Computed values

Q: What does BLYP give for Co3 Nb1 (P6$_{3}$mc)?
A: The volume is 12.9 Å³/atom.

Q: What does MS2 give for Ni3Ti-type HfPd$_{3}$?
A: The lattice constant a is 5.585 Å and the lattice constant c is 9.162 Å.
As measured, HfPd3 (P63/mmc) has a = 5.595, c = 9.192 Å (DO24).

Task: estimate the rev-vdW-DF2 result for Co2FeSi (Fm-3m).
Answer: spin moment of Co 1.34 μB and spin moment of Fe 2.73 μB
Experiment gives Co2FeSi (Fm-3m) an ordered moment of 1.2 μB (L2_1 full Heusler, for Co, 300 K, XMCD at L2) and an ordered moment of 2.6 μB (L2_1 full Heusler, for Fe, 300 K, XMCD at L2).

Task: estimate the DFT-PBEsol result for mercury dichloride (HgCl$_{2}$) (Pnma) (remark: it relaxed far from the starting structure).
Answer: energy of formation -0.66 eV/atom
In experiments on it, the formation enthalpy is -230.1 kJ/mol (298.15 K).